CaHfTiPt2 [I-4m2, No. 119] was studied in r2SCAN meta-GGA, where its heat of formation equals -0.90 eV per atom.
C12H15Cl2O4P [P21, No. 4] was studied in r2SCAN+rVV10, where its heat of formation equals -0.38 eV per atom.
Within r2SCAN meta-GGA, SrMg4Pd [Pmma, No. 51] is found to have a heat of formation of -0.32 eV per atom.
Within r2SCAN+U, YbCrF6 [R-3] is found to have a heat of formation of -3.56 eV per atom.
VCrFeSi [F-43m, No. 216] was studied in r2SCAN meta-GGA, where its heat of formation equals -0.28 eV per atom.
Within r2SCAN+rVV10, NaTlIn2I4 [P2/m, No. 10] is found to have a heat of formation of -0.76 eV per atom.
SrYMg6 [Amm2, No. 38] was studied in r2SCAN meta-GGA, where its heat of formation equals -0.03 eV per atom.
Within r2SCAN+rVV10, Rb2KPaSe4 [P2/m] is found to have a heat of formation of -1.57 eV per atom.
Within r2SCAN meta-GGA, Hf4CuAlN2 [P-6m2, No. 187] is found to have a heat of formation of -1.05 eV per atom.
La8Rh2Ir3 [C2/m, No. 12] was studied in r2SCAN meta-GGA, where its heat of formation equals -0.69 eV per atom.
Y2MoO4(SeO3)2 [P-1, No. 2] was studied in r2SCAN meta-GGA, where its heat of formation equals -2.31 eV per atom.
Within r2SCAN meta-GGA, ScHf3Al8 [R3m, No. 160] is found to have a heat of formation of -0.51 eV per atom.
La2Ni4Ge3As [P4mm, No. 99] was studied in r2SCAN meta-GGA, where its heat of formation equals -0.76 eV per atom.
Nb5B2S2 [Cmce, No. 64] was studied in r2SCAN meta-GGA, where its heat of formation equals -0.81 eV per atom.
KCoAu3(CN)6 [P312, No. 149] was studied in r2SCAN meta-GGA, where its heat of formation equals 0.14 eV per atom.
Sr2UHfN4 [P2/m, No. 10] was studied in r2SCAN meta-GGA, where its heat of formation equals -1.51 eV per atom.
Ba6SbI5 [C2/m] was studied in r2SCAN+rVV10, where its heat of formation equals -1.62 eV per atom.
Rh2ZnGa [P4/mmm, No. 123] was studied in r2SCAN meta-GGA, where its heat of formation equals -0.66 eV per atom.
EuRh3B2 [P6/mmm, No. 191] was studied in r2SCAN meta-GGA, where its heat of formation equals -0.68 eV per atom.
Mg2Ru5GaB2 [Pmc21] was studied in r2SCAN meta-GGA, where its heat of formation equals -0.25 eV per atom.
LaAlS3 [P21/c, No. 14] was studied in r2SCAN meta-GGA, where its heat of formation equals -1.83 eV per atom.
Nb2Pd9Al [P4/mmm, No. 123] was studied in r2SCAN meta-GGA, where its heat of formation equals -0.47 eV per atom.
Ca3Ga5 [Cmcm, No. 63] was studied in r2SCAN meta-GGA, where its heat of formation equals -0.59 eV per atom.
AgGeF5 [C2/c] was studied in r2SCAN meta-GGA, where its heat of formation equals -2.23 eV per atom.
Within r2SCAN meta-GGA, Sc7BiP5 [Cmcm, No. 63] is found to have a heat of formation of -1.48 eV per atom.
La6AuIn5 [Immm, No. 71] was studied in r2SCAN meta-GGA, where its heat of formation equals -0.65 eV per atom.
CaVGe3 [P63/mmc, No. 194] was studied in r2SCAN meta-GGA, where its heat of formation equals -0.40 eV per atom.
Cs2RbMn2F7 [I4/mmm, No. 139] was studied in r2SCAN+U, where its heat of formation equals -3.02 eV per atom.
Er2Zn(SO4)2(TeO3)2 [P-1, No. 2] was studied in r2SCAN meta-GGA, where its heat of formation equals -2.09 eV per atom.
Pb(H2SO4)(HSO4)2 [P-1, No. 2] was studied in r2SCAN+rVV10, where its heat of formation equals -1.35 eV per atom.
LaMgGeSi [I41/amd, No. 141] was studied in r2SCAN meta-GGA, where its heat of formation equals -0.69 eV per atom.
Within r2SCAN meta-GGA, Ni2MnGa [I4/mmm, No. 139] is found to have a heat of formation of -0.39 eV per atom. In the lab, Ni2MnGa (Fm-3m) shows a formation enthalpy of -119.2 kJ/mol (298 K, direct reaction calorimetry).